Calculated properties

At the MACE-MPA-0+D3(BJ) (machine-learned potential) level, trigonal Se (P3121) (+3% uniaxial strain along [11-20]) (remark: without LO-TO splitting) shows a top optical phonon of 208 cm⁻¹. Experiment gives unstrained Se (trigonal selenium, P3121) a highest zone-centre phonon of 237 cm⁻¹ (single crystal, A1, Raman).
At the DFT-PBEsol level, Mg<sub>5</sub>TeSe<sub>4</sub> (Immm) (biaxially strained by +2% in the (100) plane) shows a hole mass (harmonic mean over directions) of 0.400 m_e, an energy relative to the unstrained cell of 6.583 meV/atom and a mean in-plane stress, positive in tension of 2.448 GPa.
At the MS-B86bl level, Sc2Ti6N (Fm-3m) shows a density of states within about 0.2 eV of the Fermi level of 1.237 states/eV per atom.
According to MS-B86bl, Ru<sub>2</sub>Ta<sub>3</sub> (R-3m) (at the lattice parameters of Mo<sub>3</sub>Ru<sub>2</sub>) has a density of states within about 0.2 eV of the Fermi level of 1.189 states/eV per atom.
At the PET-MAD-S 1.6 (machine-learned potential) level, SbGa4PAs4 (R3m) shows an energy of formation of -0.3 eV per atom.
According to DFT-r2SCAN, Zr3NbAl2C2 (P-3m1) (P-3m1 order with 0% unlike pairs) has a density of 5.543 g/cm³, a mean distance to the nearest neighbour of 2.444 Å, a lattice constant a of 3.270 Å and a lattice constant c of 28.76 Å.
At the WC level, CsMnC3N3 (Fm-3m) (-2.25% uniaxial strain along [111]) shows a density of states within about 0.4 eV of the Fermi level of 0.230 states/eV per atom, a spin polarisation near the Fermi level of -90.68 % and a largest spin moment on one atom of 1.415 μB.
At the r2SCAN+rVV10 level, SnAg<sub>3</sub>Pt<sub>4</sub> (I4/mmm) (biaxially strained by +2.4% in the (110) plane) shows an energy relative to the unstrained cell of 14.20 meV/atom and a mean in-plane stress, positive in tension of 5.667 GPa.
According to DFT-PBEsol, Si<sub>2</sub>GeSn (P2/m) has a computed band gap of 0.0 eV.
According to DFT-r2SCAN, LaCa<sub>3</sub>Se<sub>4</sub> (Cmmm) has a density of states within about 0.2 eV of the Fermi level of 0.276 states/eV per atom.
At the LAK level, Sc<sub>2</sub>SbSe (R-3m) shows a computed band gap of 0.0 eV.
At the HSEsol level, AlIrNbLi (P-42m) (biaxially strained by -1.6% in the (100) plane) shows a computed band gap of 0.0 eV.
At the r2SCAN+D3(BJ) level, PtZr<sub>2</sub>S<sub>6</sub> (P-31m) (biaxially strained by -1% in the (0001) plane) shows an onset of strong absorption (10 per μm) of 1.681 eV, a reflectance at 589 nm of 38.57 %, a refractive index at 589 nm of 3.706, an extinction coefficient at 589 nm of 1.409, a refractive index at 193 nm of 1.869 and an extinction coefficient at 193 nm of 1.685.
According to PET-OMat-S+D3(BJ) (machine-learned potential), C<sub>7</sub>H<sub>7</sub>BrN<sub>2</sub>S (P-1) (at 1 gigapascals) has a volume of 11 Å³ per atom. Experimentally, C7H7BrN2S (P-1) at ambient pressure has a volume of 11.90 Å³/atom (100 K, diffraction).
At the DFT-PBEsol level, SnLa<sub>4</sub>SbTe<sub>2</sub> (P2/m) (remark: without LO-TO splitting) shows a top optical phonon of 145 cm⁻¹.
At the r2SCAN+SOC level, Ta3Rh (Cmcm) shows a density of states within about 0.2 eV of the Fermi level of 0.727 states/eV per atom.
At the HISS level, C<sub>10</sub>H<sub>6</sub>P<sub>4</sub>O<sub>4</sub> (Fmmm) shows a mean electron mass of 0.20 electron masses.
At the PET-OMAD-S+D3(BJ) (machine-learned potential) level, Al6Te2Se3S (P3m1) (-2% biaxial strain in the (0001) plane) shows a volume of 24 Å³ per atom.
At the r2SCANh level, C<sub>5</sub>H<sub>5</sub>Cl<sub>3</sub>Hf (P2<sub>1</sub>/m) (at 1.5 gigapascals) shows a computed band gap of 4.8 eV.
At the MACE-MPA-0 (machine-learned potential) level, Ni<sub>2</sub>Sr<sub>2</sub>SiGe<sub>5</sub> (Amm2) shows an energy of formation of -0.5 eV per atom.
According to vdW-DF-C09, PtNiSi<sub>2</sub> (Pmc2<sub>1</sub>) has a density of states within about 0.2 eV of the Fermi level of 0.237 states/eV per atom.
At the PBEsol0 level, MgGaInO<sub>4</sub> (R3m) (biaxially strained by +1.6% in the (0001) plane) shows a computed band gap of 4.2 eV.
At the BEEF-vdW level, HfCoGe (Pnma) (+0.5% uniaxial strain along [010]) shows a density of states within about 0.4 eV of the Fermi level of 0.738 states/eV per atom, an energy relative to the unstrained cell of 0.207 meV/atom and a uniaxial stress, positive in tension of 0.801 GPa.
At the DFT-r2SCAN level, AlIn<sub>6</sub>P<sub>3</sub>As<sub>4</sub> (R3m) shows a density of states within about 0.4 eV of the Fermi level of 0.401 states/eV per atom.